compound; space group; case; method; result; observed
Bi2 F2 O1 S1; Pmc2_1; (110) facet, 6.9 Å film; HISS+SOC; theoretical minimum direct band gap 3.094 eV; -
Cd5 S3 Se1 Te1; Imm2; -; hybrid DFT (HSE06); theoretical minimum direct band gap 1.368 eV; -
Ca1 O2; Immm; (001) facet, 11.4 Å film; HSEsol; theoretical minimum direct band gap 4.071 eV; -
Ga4 S1 Se3; C2/m; two-dimensional (2D) nanosheet, 2 layers; rVV10; theoretical minimum direct band gap 1.279 eV; -
Bi1 Ge1 Te3; P-31m; two-dimensional (2D) nanosheet, 4 layers; DFT (LDA); theoretical minimum direct band gap 0.512 eV; -
Ca1 Cs2 F4; I4/mmm; (001) facet, 7.4 Å film; DFT (LDA); theoretical minimum direct band gap 5.247 eV; -
Fr2Ni3Te4; Fmmm; -; DFT (r2SCAN); theoretical minimum direct band gap 0.880 eV; -
F3 Ir1; R-3c; (10-10) facet, 5.7 Å film; HSEsol; theoretical minimum direct band gap 1.542 eV; -
F6 Pd1 Zn1; R-3; (11-20) facet, 5.0 Å film; HISS; theoretical minimum direct band gap 4.511 eV; -
MgBiS2Br; -; (100) film, about 13 Å thick (on the ordered crystal's own axes); hybrid DFT (HSE06); theoretical minimum direct band gap 2.072 eV; -
orthorhombic GeS; Pnma; sheet, 2 layers; rev-vdW-DF2; theoretical minimum direct band gap 1.408 eV; bulk GeS (Pnma): smallest direct gap 1.7 eV (single crystal, 20 K, photoreflectance)
In2GaAlTe4; I-42m; (100) surface, 8.3 Å film; hybrid DFT (HSE06); theoretical minimum direct band gap 1.059 eV; -
Al2 As2 B1 P1; P3m1; -; hybrid DFT (HSE06); "theoretical minimum direct band gap 1.095 eV; hole effective mass mh* harmonically averaged over directions 0.273 m_e"; -
Ge1 Si1; P4_122; (001) facet, 6.9 Å film, hydrogen-capped; DFT (r2SCAN); theoretical minimum direct band gap 2.122 eV; -
Sr2Ti2As2OF2; I4/mmm; (100) surface, 8.0 Å film; hybrid DFT (HSE06); theoretical minimum direct band gap 0.541 eV; -
MgZn3Te4; P3m1; (11-20) surface, 10.8 Å film; DFT (r2SCAN); theoretical minimum direct band gap 2.520 eV; bulk MgZn3Te4 (alloy, F-43m): band gap 2.4 eV (UV-vis-NIR transmittance)
C1 Hf2 N4; P-3m1; (10-11) facet, 8.5 Å film; HISS+SOC; theoretical minimum direct band gap 4.620 eV; -
Ga5 In1 S2 Te4; Cm; two-dimensional (2D) nanosheet, 1 layer; HSE06+D3(BJ); "theoretical minimum direct band gap 2.349 eV; hole effective mass mh* harmonically averaged over directions 0.321 m_e"; -
BiInSb2Se6; Cm; -; r2SCAN+D3(BJ); theoretical minimum direct band gap 0.908 eV; -
Cd2 S1 Te4 Zn3; R3m; -; hybrid DFT (HSE06); theoretical minimum direct band gap 1.051 eV; -
F2 H1 Na1; Pnnm; (001) facet, 10.3 Å film; DFT (r2SCAN); theoretical minimum direct band gap 7.672 eV; -
Mg1 S3 Sr2; P-3m1; (10-10) facet, 10.5 Å film; hybrid DFT (HSE06); theoretical minimum direct band gap 2.423 eV; -
RbPS3; Immm; (110) surface, 10.7 Å film; DFT (r2SCAN); theoretical minimum direct band gap 2.270 eV; -
Al1 Ga3 In1 P5; Cm; (010) facet, 3.9 Å film; DFT (r2SCAN); theoretical minimum direct band gap 2.288 eV; -
O6 Sn1 Ti2; P-31m; (10-11) facet, 12.4 Å film; HISS+SOC; theoretical minimum direct band gap 4.809 eV; -
InAlAsSb; Pmn21; (110) surface, 7.5 Å film; N12-SX; theoretical minimum direct band gap 1.859 eV; -
Br3 K1 Tl2; Immm; (010) facet, 9.8 Å film; DFT-PBEsol; theoretical minimum direct band gap 3.040 eV; -
Br1 I2 Na3; Immm; (100) facet, 11.0 Å film; rVV10; theoretical minimum direct band gap 2.957 eV; -
CsLiTlBi; R3m; (11-20) surface, 4.9 Å film; hybrid DFT (HSE06); theoretical minimum direct band gap 1.426 eV; -
Au2 Cs1 Rb1; Amm2; -; hybrid DFT (HSE06); theoretical minimum direct band gap 0.353 eV; -
Fr1 H5 Rb4; Immm; (100) facet, 4.2 Å film; HISS; theoretical minimum direct band gap 3.641 eV; -
Ca2 Cd1 Sb2; Pnma; (100) facet, 10.7 Å film; hybrid DFT (HSE06); theoretical minimum direct band gap 1.287 eV; -